Crystal & Space group & System & Theory & Remark & Result & measured \\
\hline
spinel ZnIn$_2$O$_4$ & - & neutral oxygen vacancy (V$_{\mathrm{O}}$), oxygen chemical potential at its upper limit & r²SCAN & - & defect formation enthalpy ΔH$_f$ 4.3 eV & - \\
Zr-Al compound Zr$_2$Al$_3$ & Fdd2, no. 43 & - & r²SCAN+rVV10 & - & total magnetic moment per atom 0.0 μB per atom & - \\
Ti-Al-Sn compound Ti$_5$Al$_2$Sn & I4/mmm, no. 139 & - & r²SCAN & the magnetic order is undecided & total magnetic moment per atom 0.0 μB per atom & - \\
Sc-Fe-Co compound ScFeCo$_2$ & Fm$\bar{3}$m, no. 225 & - & r²SCAN & - & compression modulus 143 GPa & - \\
Y3Pd2 & R-3 & (10-11) surface, slab: large & RPBE & - & ΔE_O (RPBE) -3.32 eV; E$_{ads}$ of CO (RPBE) -2.53 eV; difference in adsorption energy (O minus CO) calculated with the RPBE functional -0.79 eV & - \\
hexagonal Ce$_3$Al & - & - & r²SCAN & the magnetic order is undecided & maximum local moment m$_{max}$ 0.79 μ_B; net magnetization 0.00 T; magnitude of the spin polarisation of the Fermi-level density of states 0.00 %; energy of the lowest non-ferromagnetic order relative to the ferromagnetic state -1 meV per magnetic atom & - \\
Hf$_4$Sn$_2$CN & P$\bar{3}$m1, no. 164 & - & PBEsol & - & total magnetic moment per atom 0.0 μB per atom & - \\
Mg23Al30 & R-3 & - & r²SCAN & - & D$_{calc}$ 2.27 g/cc; formation energy with respect to competing phases 1 meV/atom; E$_{coh}$ per atom 2.79 eV/atom; density of states at the Fermi level 0.39 per eV per atom & - \\
La-Sn-Bi compound LaSnBi & Cmcm, no. 63 & - & r²SCAN+rVV10 & - & volume 30 Å³/atom & - \\
rubidium scandium sulfide (RbScS$_2$) & R$\bar{3}$m, no. 166 & - & r²SCAN+rVV10 & - & volume 24 Å³/atom & volume = 23.98 Å³/atom (293 K, diffraction) \\
cadmium indium sulfide (CdIn$_2$S$_4$) & Fd$\bar{3}$m, no. 227 & - & HISS & - & computed HISS band gap 2.75 eV; computed E$_g$^dir − E$_g$ (HISS) 0.13 eV & band gap = 2.35 eV (single crystal, room-temperature optical absorption) \\
Cr4Re & I4/m & - & r²SCAN & - & maximum local moment m$_{max}$ 1.99 μ_B; net magnetization 0.00 T; magnitude of the spin polarisation of the Fermi-level density of states 0.00 %; energy of the lowest non-ferromagnetic order relative to the ferromagnetic state -157 meV per magnetic atom & - \\
Gd2WO6 & P212121 & - & r²SCAN & - & heat of formation -3.2 eV/atom & Gd2WO6 (C2/c): formation enthalpy = -2824 kJ/mol \\
zirconium ruthenium antimonide (Zr$_6$RuSb$_2$) & P$\bar{6}$2m, no. 189 & - & r²SCAN & - & r²SCAN adsorption energy of H -1.39 eV & - \\
HfSe$_2$Br$_2$ & C2/m, no. 12 & - & r²SCAN+rVV10 & - & total magnetic moment per atom 0.0 μB per atom & - \\
zirconium titanium oxide (ZrTi$_2$O$_6$) & P1, no. 1 & selenium interstitial (Se$_{\mathrm{i}}$) & the study of a defect in HSE06 (with r²SCAN's lattice and size correction) & - & HSE06 donor charge transition level below the conduction band minimum 0.97 eV; defect acceptor ionization energy E$_A$ − E$_V$ calculated with HSE06 3.61 eV; distance of the deepest charge transition level from the closer band edge, calculated with HSE06 2.09 eV & - \\
silver magnesium aluminum telluride (AgMg$_2$AlTe$_4$) & I$\bar{4}$2m, no. 121 & - & r²SCAN+rVV10 & - & D$_{calc}$ 4.53 g/cc; formation energy with respect to competing phases 6 meV/atom; E$_{coh}$ per atom 3.28 eV/atom & - \\
lithium cadmium tin sulfide (Li$_2$CdSnS$_4$) & Pmn2$_1$, no. 31 & - & derived from HSE06, and from the study of self-trapping (r²SCAN, with the carrier's self-interaction removed), with any spin-orbit correction & - & computed band gap (including any spin-orbit correction) minus the self-trapped hole level depth 2.27 eV & - \\
CBrF3 & P21/c & - & a fit to the RPA's screening (on r²SCAN's bands) & - & inverse screening length 1.33 Å⁻¹ & - \\
sodium aluminum telluride (NaAlTe$_2$) & Ibam, no. 72 & - & r²SCAN & - & heat of formation -0.8 eV/atom & - \\
Y6MoO12 & R-3 & - & r²SCAN+rVV10 & - & heat of formation -3.6 eV/atom & - \\
lanthanum indium selenide (La$_5$InSe$_4$) & I4/m, no. 87 & - & PBEsol & - & shear modulus 33 GPa; Young's modulus E 85 GPa & - \\
α-PrB$_3$O$_6$ & - & - & the study of doping limits (r²SCAN, against HSE06's band edges) & - & depth of the n-type pinning level below the bottom of the conduction band 2.25 eV; p-type pinning level E$_{pin}$ − E$_{VBM}$ 1.20 eV & - \\
ZrGe$_2$O$_6$ & Pbcn, no. 60 & neutral oxygen vacancy (V$_{\mathrm{O}}$), oxygen chemical potential at its upper limit & r²SCAN & - & defect formation enthalpy ΔH$_f$ 4.6 eV & - \\
manganese oxide (Mn$_3$O$_4$) & I4$_1$/amd, no. 141 & - & r²SCAN+U+rVV10 & - & shear modulus 49 GPa; Young's modulus E 131 GPa & - \\
Ac-Pd-Al compound AcPd$_2$Al$_5$ & Immm, no. 71 & - & r²SCAN & - & shear modulus 56 GPa; Young's modulus E 140 GPa & - \\
Cu$_2$Ga$_2$Te$_3$Se(11$\bar{1}$) surface & C2, no. 5 & - & HSE06, as a correction to r²SCAN+rVV10 & - & IP_HSE06 5.25 eV; depth of the HSE06 conduction band minimum below the vacuum level 3.91 eV & - \\
monoclinic Nb$_6$C$_5$ & - & - & PBEsol & - & volume 12 Å³/atom & volume = 12.00 Å³/atom (diffraction) \\
silver gold bromide (Ag$_2$AuBr$_6$) & P$\bar{1}$, no. 2 & - & r²SCAN & - & shear modulus 4 GPa; Young's modulus E 10 GPa & - \\
U-Ni-Pt compound UNi$_4$Pt & F$\bar{4}$3m, no. 216 & (311) surface & r²SCAN & - & surface energy 2.2 J m⁻² & - \\
Sc10Ge3Te3 & P-62m & (10-12) surface & r²SCAN+rVV10 & - & work function Φ 3.5 eV & - \\
LiInS2 & R-3m & - & r²SCAN+rVV10 & - & volume 19 Å³/atom & LiInS2 (Pna21): volume = 22.43 Å³/atom (diffraction) \\